Computed values

| Crystal | Space group | System | measured | Theory | Remark | Result |
|---|---|---|---|---|---|---|
| 2H-CuAlO2 | P63/mmc | - | - | r2SCANh | - | calculated bandgap energy 3.01 eV |
| hexagonal indium(II) sulfide | P-6m2 | in the InSe lattice | - | CHGNet 0.3.0+D3(BJ) (machine-learned potential) | - | lowest optical phonon frequency at Γ (imaginary shown as negative) 13.32 1/cm |
| tetragonal ThSbTe | P4/nmm | biaxial ε_∥ = +1%, (001) plane | - | DFT (r2SCAN) | - | calculated bandgap energy 0.00 eV |
| orthorhombic BeGeCTe | I212121 | under uniaxial strain of -2.4% in the [100] direction | - | PET-OMAD-S (machine-learned potential) | - | ΔE vs. the undeformed cell 2.406 meV/atom; uniaxial tensile stress (negative in compression) -1.641 GPa |
| monoclinic potassium chlorostannate | - | biaxial ε_∥ = +0.8%, (010) plane | - | DFT-PBEsol | doubtful | harmonic average of the effective mass of holes over crystal directions 2.815 m_0 |
| orthorhombic ordered Hf0.5Ti0.5Ge | Amm2 | +3% equibiaxial strain in (001), other strain components zero | - | PET-OMAD-S (machine-learned potential) | - | ΔE vs. the undeformed cell 29.96 meV/atom; ⟨σ_∥⟩ (tension positive) 8.639 GPa |
| rhombohedral AlBPSb | R3m | - | - | DFT-PBE | - | calculated min. direct gap 1.406 eV |
| α-bismuth iron oxide | - | biaxial ε_∥ = +2.25%, (0001) plane | unstrained BiFeO3 (R3c): ordered moment = 3.75 μB (for Fe) | DFT-PBEsol | - | harmonic average of the effective mass of holes over crystal directions 3.931 m_0; max. atomic spin moment m_s 3.640 μB; ΔE vs. the undeformed cell 10.91 meV/atom; ⟨σ_∥⟩ (tension positive) 6.548 GPa |
| Cu3Al5 | Pm | +2% uniaxial strain along [100] | - | DFT-PBE | doubtful | ΔE vs. the undeformed cell 2.132 meV/atom |
| tetragonal Sr2CdAlBi4 | I-4m2 | in the Sr2CdInBi4 lattice | - | DFT-PBE | - | density of states N(E) averaged over approximately E_F ± 0.2 eV 0.270 states/eV per atom |
| rock-salt tantalum(IV) carbide | - | - | C44 = 190 GPa (B1, single crystal, neutron data), Poisson's ratio = 0.25, Debye temperature = 590 K (rock salt, powder, calorimetric, specific heat) | DFT-PBE | - | elastic stiffness coefficient c44 184.5 GPa; Poisson's ratio ν_H in the Hill approximation 0.219; polycrystalline longitudinal sound velocity 6.607 km/s; v_t (polycrystal) 3.962 km/s; θ_D^el 585.2 K |
| rock-salt CaS | Fm-3m | +2.25% shear strain between [110] and [001] | unstrained CaS (Fm-3m): band gap = 4.4 eV | GW (G₀W₀@PBE) | - | calculated bandgap energy 4.12 eV |
| hexagonal GST225 | P-3m1 | - | optical gap = 0.5 eV (hexagonal) | DFT-PBE | - | calculated bandgap energy 0.25 eV |
| TiV2NbO8 | Cmmm | - | - | DFT (r2SCAN) | - | density of states N(E) averaged over approximately E_F ± 0.4 eV 0.310 states/eV per atom; spin polarisation in the vicinity of the Fermi level 98.32 %; max. atomic spin moment m_s 1.418 μB |
| rhombohedral FeNi6O8 | R-3m | - | - | DFT (r2SCAN) | - | magnetization M 0.27 μ_B/atom |
| tetragonal FeCu3Co4Mn4Ni4 | I4mm | P = 2.5 GPa | - | DFT-PBE | - | magnetization M 1.30 μ_B/atom |
| AlSc3O6 | R3 | +3% uniaxial strain along [0001] | - | DFT-PBE | - | average transverse strain -0.648 % |
| rhombohedral Ti8C5 | R-3m | P = 4 GPa | - | DFT-PBE | - | ΔV/V_0 -2.243 % |
| orthorhombic Co3Ag | Imm2 | - | - | DFT-PBEsol | - | first-shell Ag bond distance (max.) 2.755 Å |
| Ga4PAs3 | R3m | +1% biaxial strain in the (0001) plane, other dimensions held | Ga4PAs3 (alloy, F-43m): band gap = 1.72 eV (film, photoluminescence) | PBEsol+D3(BJ) | - | calculated bandgap energy 0.23 eV |
| tetragonal ScAu2 | I4/mmm | - | - | DFT (r2SCAN) | - | density of states N(E) averaged over approximately E_F ± 0.2 eV 0.340 states/eV per atom; ⟨v_F⟩ 6.058 10⁵ m/s |
| Ge3Si | R-3m | +2% biaxial strain in the (0001) plane | - | Tersoff (force field) | - | atomic volume 22.6 Å³/atom |
| Heusler Co2MnGa | Fm-3m | - | - | DFT-PBE | - | atomic volume 11.8 Å³/atom |
| MgZnSe2 | P3m1 | - | - | DFT-PBE | - | ε(0) 9.1 |
| tetragonal LiBiHf2O6 | P4/mmm | - | - | SevenNet-0 (machine-learned potential) | - | formation energy from the elements -2.59 eV per atom |
| WGeSiO6 | P2 | - | - | DFT-PBEsol | - | atomic volume 15.8 Å³/atom |
| ScAlN2 | Pmmn | - | - | DFT-PBE | - | calculated bandgap energy 0.85 eV |
| orthorhombic Ti2TaCo6Al3 | Pmm2 | - | - | DFT-PBEsol | - | magnetization M 0.03 μ_B/atom |
| hexagonal silicon(IV) selenide | P63/mmc | - | - | PET-OMat-S (machine-learned potential) | doubtful: it includes the strain energy of another functional's geometry | energy per atom referenced to the Ibam structure 495.1 meV/atom |
| K2NiF4-type Ca2SiO4 | I4/mmm | +1% biaxial strain in the (110) plane | unstrained Ca2SiO4 (P21/c): volume = 12.36 Å³/atom (diffraction) | DFT-PBEsol | - | atomic volume 10.7 Å³/atom |
| InGaAl2O6 | R3 | -2.4% biaxial strain in the (0001) plane | - | DFT-PBE | - | calculated min. direct gap 3.372 eV |
| trigonal Ge2S2SeTe | P3m1 | - | - | DFT (LDA) | doubtful: it includes the strain energy of another functional's geometry | formation energy from the elements -0.18 eV per atom |